Calculated properties

Q: What does SCAN give for ZrTiO4 (Cmmm)?
A: The calculated band gap is 2.5 eV.
As measured, ZrTiO4 (alloy, Pbcn) has a band gap of 3.65 eV (diffuse reflectance at room temperature).

Q: What does DFT (PBEsol) give for tetragonal lead zirconium niobium oxide Pb2ZrNbO6 (P4mm) (remark: doubtful: it includes the strain energy of another functional's geometry)?
A: The energy relative to the Fm-3m structure is -8.69 meV/atom.

Q: What does PBEsol+D3(BJ) give for tetragonal ordered In0.5Ga0.5Se (P4/mmm)?
A: The bulk modulus is 70 GPa.

Task: estimate the GFN1-xTB (tight binding) result for wurtzite carborundum (-2% isotropic strain within the (11-20) plane).
Answer: calculated smallest direct gap 4.314 eV
As measured, unstrained SiC (cubic, F-43m) has a smallest direct gap of 6.0 eV (300 K).

Q: What does rev-vdW-DF2 give for cubic Ca-Ta-Fe compound CaTaFe4 (F-43m) (remark: doubtful: it includes the strain energy of another functional's geometry)?
A: The formation energy is 0.1 eV/atom.

Task: estimate the rVV10 result for orthorhombic platinum molybdenum telluride PtMo3Te8 (Pmm2) (+1.5% biaxial (010) strain at constant perpendicular cell length).
Answer: mean distance to the nearest neighbour 2.776 Å, shortest distance from Mo to its first shell of neighbours 2.761 Å and longest distance from Mo to its first shell of neighbours 3.190 Å

Q: What does vdW-DF-cx give for cubic barium metatitanate (shear strain of +1.5% between the [001] and [110] directions)?
A: The mean electron effective mass is 0.57 m_e.
When unstrained BaTiO3 (phase not stated) is measured, the electron mass is 10 m_e (smallest effective mass, slightly oxygen-deficient).

Task: estimate the rev-vdW-DF2 result for monoclinic Br1 Cl1 Ni1 (Cc).
Answer: calculated band gap 0.2 eV